Calculated properties

vdW-DF3-opt2 gives antifluorite Be2B (Fm-3m) a formation energy of 0.02 eV/atom. When it is measured, the formation enthalpy is -16.7 kcal/mol (298 K).
B3LYP gives spinel MnCr2S4 (Fd-3m) a volume of 19.3 Å³/atom. As measured, MnCr2S4 (Fd-3m) has a volume of 18.45 Å³/atom (diffraction).
r²SCAN+rVV10 gives MnSn2 (I4/mcm) (remark: in its own antiferromagnetic order) a net magnetic moment of 0.00 μB/atom.
PBE+D3 gives BiNbO4 (Pnna) (remark: of the electrons alone, at long wavelengths) a refractive index of 2.47 and a birefringence of 0.133.
r²SCAN0 gives B3 AlP a computed band gap of 3.13 eV. Experiment gives AlP (F-43m) a band gap of 2.43 eV (zinc blende, 298 K).
HSE06+D3 gives CsHoZnTe3 (Cmcm) a volume of 33.4 Å³/atom. As measured, it has a volume of 35.31 Å³/atom (153 K, diffraction).
B3LYP predicts that Cr2O3 (R-3c) has a bulk modulus of 225 GPa. Experimentally, it has a bulk modulus of 233.9 GPa (α-Al2O3 type (trigonal), single crystal, 293 K, adiabatic, Hill average, ultrasonic pulse).
rVV10 gives GdPd$_3$ (Pm$\bar{3}$m) a volume of 18.2 Å³/atom. As measured, it has a volume of 16.98 Å³/atom (diffraction).
DD-r²SCANH gives Dy$_4$GaSbS$_9$ (Aea2) (on the r2SCAN structure) (remark: 4f levels left out) a computed band gap of 3.41 eV. In the lab, Dy4GaSbS9 (Aea2) shows a band gap of 2.58 eV (orthorhombic).
r²SCAN+rVV10 predicts that 2H-MoSe$_2$ has an elastic constant C33 of 48.0 GPa, an elastic constant C44 of 15.5 GPa and an elastic constant C66 of 69.7 GPa. Experimentally, it has a C33 of 54.9 GPa (femtosecond pump-probe), a C44 of 18.8 GPa (single crystal, micro-Brillouin light scattering) and a C66 of 71 GPa (single crystal, micro-Brillouin light scattering).
PBE+U gives Ni$_2$P (P$\bar{6}$2m) a spin moment of Ni of 0.85 μB.
HSE06 gives portlandite (Ca(OH)$_2$) a formation energy of -1.94 eV/atom. Experiment gives it a formation enthalpy of -985.2 kJ/mol (portlandite, 298.15 K).
PBE+U gives CdI2-type VCl2 (P-3m1) a formation energy of -1.60 eV/atom. Experimentally, VCl2 (P-3m1) has a formation enthalpy of -461.5 kJ/mol (hexagonal, 298 K).
MACE-MPA-0 (a learned potential that was trained on PBE), at its own relaxed structure and not DFT's gives A15 Nb$_3$Pb a volume of 19.4 Å³/atom. Measurements on it find a volume of 18.96 Å³/atom (diffraction).
BEEF-vdW gives the uranium ruthenium silicide URu2Si2 (I4/mmm) (remark: in its own antiferromagnetic order) a net magnetic moment of 0.00 μB/atom.
PBE predicts that corundum-type Ti$_2$O$_3$ has a spin moment of Ti of 0.00 μB.
vdW-DF2 gives A15 Mo$_3$Ga a lattice constant a of 5.074 Å. Measurements on Mo3Ga (Pm-3n) find a = 4.943 Å (β-W type).
PBE+D3 gives TbB$_4$ (P4/mbm) an elastic constant C33 of 453 GPa, an elastic constant C44 of 121 GPa and an elastic constant C66 of 137 GPa.
vdW-DF2 predicts that CdSb (Pbca) has an isotropic shear modulus of 11.3 GPa, an isotropic Young's modulus of 29.5 GPa, an isotropic Poisson's ratio of 0.307, an elastic constant C11 of 25.6 GPa, an elastic constant C12 of 20.3 GPa and an elastic constant C13 of 20.8 GPa.
vdW-DF2 predicts that CaC2-type LuC$_2$ has a lattice constant a of 3.675 Å and a lattice constant c of 6.123 Å. Measurements on LuC2 (I4/mmm) find a = 3.563, c = 5.964 Å (CaC2 type, 297 K, neutron diffraction).
PBE+U gives wulfenite (PbMoO$_4$) (I4$_1$/a) a static dielectric constant of 37.8. In the lab, it shows a static permittivity of 40.6 (tetragonal, along c).
SCAN predicts that columbite CaNb$_2$O$_6$ has a lattice constant a of 14.964 Å, a lattice constant b of 5.743 Å and a lattice constant c of 5.214 Å. Experimentally, it has a = 14.94, b = 5.73, c = 5.22 Å (single crystal, single-crystal X-ray photographs, on the paper's own axes).
r²SCAN+rVV10 predicts that sillenite Bi$_{12}$SiO$_{20}$ has a lattice constant a of 10.070 Å. Measurements on it find a = 10.104 Å (cubic, 296 K).
optB88-vdW gives Hg$_3$Se$_2$Br$_2$ (C2/m) a formation energy of -0.32 eV/atom.
revPBE gives TbPO$_4$ (I4$_1$/amd) a bulk modulus of 121 GPa.
B3LYP predicts that D022 TaAl$_3$ has a formation energy of -0.42 eV/atom. Experiment gives it a formation enthalpy of -26.1 kcal/mol (298 K).
rVV10 gives cubic Co$_3$O$_4$ a volume of 9.7 Å³/atom. In experiments on it, the volume is 9.43 Å³/atom (301 K, diffraction).
HSEsol predicts that tetragonal SrMoO$_4$ (remark: the highest of several in any direction) has a LO phonon at Γ of 954 cm⁻¹.
LDA predicts that Pt has a volume of 14.8 Å³/atom. In experiments on it, the volume is 15.08 Å³/atom (diffraction).
B3LYP predicts that jamesonite Pb$_4$FeSb$_6$S$_{14}$ (remark: it relaxed far from the starting structure) has a computed least direct gap of 2.73 eV.
B3LYP predicts that rock-salt TiC (Fm-3m) has a volume of 10.2 Å³/atom. Experimentally, it has a volume of 10.13 Å³/atom (diffraction).
PBE0 predicts that wolframite-type MgWO$_4$ (P2/c) (remark: the highest polar mode's) has a TO phonon at Γ of 897 cm⁻¹.